First-principles data

| Compound | Symmetry | Case | measured | Functional | Remark | Result |
|---|---|---|---|---|---|---|
| ScTaN2 | P63/mmc | - | - | r2SCAN | - | formation energy from the elements -1.87 eV/atom |
| Zr$_3$Ru$_3$SiP$_2$ | P$\bar{6}$2m | - | - | r2SCAN | - | shear modulus 109 GPa; elastic modulus 280 GPa |
| TmAu$_3$ | I4/mmm | - | - | r2SCAN | - | bulk modulus 122 GPa |
| KLa$_2$SbTe$_2$(01$\bar{1}$3) surface | P$\bar{3}$m1 | - | - | r2SCAN+rVV10 | - | surface formation energy 0.50 J/m² |
| HgP6ON10 | C2/m | - | - | r2SCAN+rVV10 | - | calculated band gap E$_g$ 2.93 eV |
| Ti$_6$W$_3$Re$_3$C$_{12}$H | P$\bar{6}$2m | no spin | - | r2SCAN | - | V/N 9.7 Å³/atom |
| Cs$_2$SmYS$_4$ | Pmma | - | - | HSE06 | 4f levels left out | calculated lowest direct bandgap 3.12 eV; calculated energy gap including spin-orbit interaction 3.07 eV |
| Li$_3$FeAl$_2$O$_6$ | I$\bar{4}$2d | compare: mixture | - | BEEF-vdW | - | DFT formation energy E$_{form}$ (BEEF-vdW) -2.385 eV/atom; BEEF-vdW ensemble spread in E$_{form}$ 0.300 eV/atom; ensemble uncertainty of the reaction energy for formation from the competing phases 35 meV/atom; fraction of the ensemble in which it is lower in energy than the mixture of competing phases 61 % |
| CaZr$_2$ON$_2$ | P4/nmm | - | - | r2SCAN | - | formation energy from the elements -2.31 eV/atom |
| TiCuGe | Pnma | (112) surface | - | r2SCAN | - | electron work function 4.55 eV |
| Ti4TaN5 | C2/m | no spin | - | r2SCAN | - | formation energy from the elements -1.77 eV/atom |
| CoNi$_2$(110) surface | Immm | - | - | BEEF-vdW, on RPBE's structures | - | BEEF-vdW oxygen adsorption energy E$_{ads}$ 0.03 eV |
| Bi$_3$Ga$_5$O$_{12}$(100) surface | Ia$\bar{3}$d | - | - | r2SCAN | - | surface formation energy 1.02 J/m² |
| Gd$_2$Si$_2$O$_7$ (gadolinium pyrosilicate) | C2/m | - | Gd2Si2O7 (P-1): volume = 12.29 Å³/atom (diffraction) | r2SCAN | - | V/N 13.5 Å³/atom |
| Au (gold) | P6$_3$/mmc | - | Au (Fm-3m): volume = 16.88 Å³/atom (293 K, diffraction) | r2SCAN+rVV10 | - | V/N 17.2 Å³/atom |
| Ru$_8$PdZn$_7$Sb$_8$(311) surface | Fm$\bar{3}$m | - | - | r2SCAN+rVV10 | - | surface formation energy 1.70 J/m² |
| K2PbSnIBrCl4 | P-1 | - | - | r2SCAN+rVV10 | - | net spin moment 0.00 μB per atom |
| Mg$_3$RuI$_8$ | P6$_3$mc | Li-on-Mg substitution | - | r2SCAN+rVV10, against HSE06's band edges | - | defect acceptor level above the valence band edge 1.05 eV; deepest defect level measured from the nearest band edge 1.05 eV; acceptor-related emission peak energy 1.74 eV; classical capture barrier height in the configuration coordinate diagram 6.08 eV |
| ZrSn | P4/mmm | - | - | r2SCAN | - | V/N 22.3 Å³/atom |
| Sr2SiO4 | Pnma | - | - | r2SCAN | - | net spin moment 0.00 μB per atom |
| Ba5Pt2Ga2O5 | P4/mmm | (112) surface | - | r2SCAN | - | surface formation energy 0.64 J/m² |
| LaCu$_2$AlS$_4$ | P3$_1$21 | - | - | r2SCAN+rVV10 | - | bulk modulus 82 GPa |
| Cs$_2$Ge$_2$SiO$_7$(010) surface | C2/c | - | - | r2SCAN+rVV10 | - | surface formation energy 0.38 J/m² |
| ThSnO$_4$ | P2/c | - | - | HSE06+D3 | - | V/N 13.3 Å³/atom |
| KBa3Sr2Mn6O18 | P63/mcm | (10-11) surface | - | r2SCAN | - | surface formation energy 0.99 J/m² |
| KNbTe2 | P63/mmc | (0001) surface | - | r2SCAN | - | surface formation energy 0.48 J/m² |
| Ni$_5$Pt$_3$O$_{12}$ | R3c | - | - | r2SCAN+U | - | bulk modulus 209 GPa |
| monoclinic arsenic selenide | P2$_1$/c | - | As2Se3 (amorphous): bulk modulus = 14.37 GPa (298 K, adiabatic) | r2SCAN+D4 | - | bulk modulus 15 GPa |
| Sc$_2$HfN$_3$(130) surface | Immm | - | - | r2SCAN | - | electron work function 2.00 eV |
| Zr$_4$Co$_2$N | Fd$\bar{3}$m | - | - | r2SCAN | - | largest local moment 1.32 μB; magnetic polarization J 0.00 T; magnitude of the spin polarization at the Fermi level 0.00 %; energy change from FM to the most stable non-FM ordering -48 meV per magnetic atom |
| LaAgTi$_2$O$_6$ | R32 | - | - | HSE06 | - | calculated band gap E$_g$ 2.96 eV |
| ZrIr | P2$_1$/m | - | ZrIr (Pm-3m): volume = 18.26 Å³/atom (diffraction) | r2SCAN | - | V/N 18.1 Å³/atom |